With r2SCAN+D3(BJ), we obtain for TaWS₂Se₂ (P3m1) a density of states within about 0.4 eV of the Fermi level of 0.332 states/eV per atom.
With PBE+rVV10L, we obtain for an atomically thin sheet of WSeTe (R3m) (3 layers thick) (remark: doubtful) an electron affinity of 3.23 eV.
Calculations on the Ni₂Ge(101̄0) surface (P6₃/mmc) (6.9 Å thick film) with DFT-PBEsol yield a surface energy of 1.88 J/m².
With revPBE, we obtain for a (010) film of ZrO2 (about 8 Å thick) an ionization energy of 3.54 eV.
With rev-vdW-DF2, we obtain for a neutral Pd monovacancy in Pd₃Zn (P6₃/mmc) (supercell size: 24 atoms) (remark: doubtful) a density of states within about 0.4 eV of the Fermi level of 0.787 states/eV per atom.
With DFT-PBEsol, we obtain for the ZnSe(110) surface (4.0 Å thick film) an electron affinity of 3.36 eV. In experiments on it, the electron affinity is 4.12 eV ((110) face, photoemission ionisation energy minus band gap).
Calculations on PdSeS (P21/c) with DFT-PBEsol (remark: doubtful) yield a lattice constant b of 7.602 Å and a lattice constant c of 5.589 Å.
With optB86b-vdW, we obtain for a neutral W monovacancy in TaWN₂ (Pmm2) (supercell size: 32 atoms) a density of states within about 0.4 eV of the Fermi level of 0.234 states/eV per atom.
Calculations on MgTiO3 (C2/m) with PBE+U yield a hole mass (harmonic mean over directions) of 2.886 m_e.
Calculations on an atomically thin sheet of ordered MoS₀.₅Te₁.₅ (Pmc2₁) (layer count 1) with HSE06@PBE (remark: doubtful) yield an ionization energy of 4.88 eV.
Calculations on a sheet of Ge2TeSe (Pmc21) (3 layers) with rev-vdW-DF2 yield a mean distance to the nearest neighbour of 2.634 Å, a height between the outermost atoms of 14.36 Å and a mean spacing of the layers of 5.801 Å.
Calculations on FeSe (P4/nmm) with DFT-PBEsol (remark: doubtful) yield a density of states within about 0.2 eV of the Fermi level of 0.751 states/eV per atom and a mean Fermi velocity of 2.488 10⁵ m/s.
With PBE0@PBE, we obtain for TlI (Fm-3m) a computed smallest direct gap of 3.476 eV. In experiments on TlI (Cmcm), the band gap is 2.79 eV.
With DFT-PBE, we obtain for the Nb₅VN₃(010) surface (Cm) (18.2 Å thick film) a density of states within about 0.2 eV of the Fermi level of 0.631 states/eV per atom.
Calculations on the ordered W₀.₅Mo₀.₅(001) surface (Pmmm) (15.6 Å thick film) with DFT-PBE yield a density of states within about 0.2 eV of the Fermi level of 0.649 states/eV per atom.
Calculations on Bi substituting for Hf (5-fold site) in Hf4N3 (I4/mmm) (12.5% Bi) with DFT-PBEsol yield a density of states within about 0.4 eV of the Fermi level of 0.481 states/eV per atom.
With DFT-PBE, we obtain for a (110)-oriented film of In (approx. thickness 10 Å, Ag instead of the outermost In) a computed band gap of 0.00 eV.
With DFT-PBEsol, we obtain for the (010) surface of RbTlTe (Pnma) (7.7 Å film) a mean distance to the nearest neighbour of 3.208 Å, a distance between the film's outermost nuclei of 5.145 Å and a shortest distance between two atoms of 2.984 Å.
With DFT-PBE, we obtain for the (110) surface of rock-salt SrO (Fm-3m) (7.2 Å film) (remark: doubtful: it includes the strain energy of another functional's geometry) a surface energy of 1.08 J/m².
Calculations on CuAg₃ (Pm3̄m) with DFT-r2SCAN yield a transverse speed of sound in a polycrystal of 1.992 km/s and an elastic Debye temperature of 265.0 K.
With DFT-PBE, we obtain for the PdNiGeSi(100) surface (Pmn2₁) (7.0 Å thick film) a mean distance to the nearest neighbour of 2.340 Å, a distance between the film's outermost nuclei of 5.129 Å and a shortest distance between two atoms of 2.270 Å.
Calculations on Zr substituting for Ta (site 1 of 2) in NaLiTa2O6 (R3) (1 in 8) with DFT-PBE (remark: doubtful) yield a net spin moment of the cell of 1 μB and a largest spin moment on one atom of 0.122 μB.
With DFT-HSE06, we obtain for an atomically thin sheet of BiSbSe₃ (R3m) (2 layers thick) (remark: doubtful) an ionization energy of 5.58 eV.
Calculations on an atomically thin sheet of HfPtS₄ (P2/m) (3 layers thick) with DFT-PBEsol (remark: doubtful: the cells may differ in a second way, such as a distortion that only some of them made, so their differences needn't come from the stated change) yield a computed smallest direct gap of 0.996 eV.